With PET-OMat-S (machine-learned potential), we obtain for tetragonal Cu<sub>2</sub>NiAl<sub>3</sub> in P4/mmm (remark: without LO-TO splitting) a highest-frequency Γ mode without LO–TO splitting of 348 cm-1.

Calculations on tetragonal CsHI<sub>2</sub> in I4/mcm with DFT (PBEsol) yield an average volume per atom of 40.6 A^3/atom.

With SevenNet-l3i5 (machine-learned potential), we obtain for tetragonal BaCuSn<sub>3</sub> in I4mm an E<sub>form</sub> of -0.38 eV per atom.

With LAK, we obtain for tetragonal WO<sub>3</sub> in P-42<sub>1</sub>m (-2.4% [001] uniaxial strain, lateral dimensions fixed) (remark: doubtful) a hole effective mass m<sub>h</sub>* harmonically averaged over directions of 1.692 m_e.

With DFT (PBEsol), we obtain for NiAgIr6 in P4/mmm a lowest Γ-point phonon frequency excluding acoustic modes (imaginary reported as negative) of 84.15 cm-1.

Calculations on tetragonal EuCu<sub>2</sub>Ga<sub>2</sub> in P4/nmm with DFT (PBEsol) (remark: without LO-TO splitting) yield a highest-frequency Γ mode without LO–TO splitting of 223 cm-1.

Calculations on orthorhombic Y<sub>4</sub>PtGa<sub>3</sub> in Imm2 (P = 1 GPa) with mBEEF yield a DOS near E<sub>F</sub> (about ±0.2 eV) of 0.644 states/eV per atom.

With HSE06+D3, we obtain for cubic CO<sub>2</sub> in Pa-3 an average volume per atom of 15.1 A^3/atom. As measured, it has a volume of 14.82 Å³/atom (150 K, diffraction).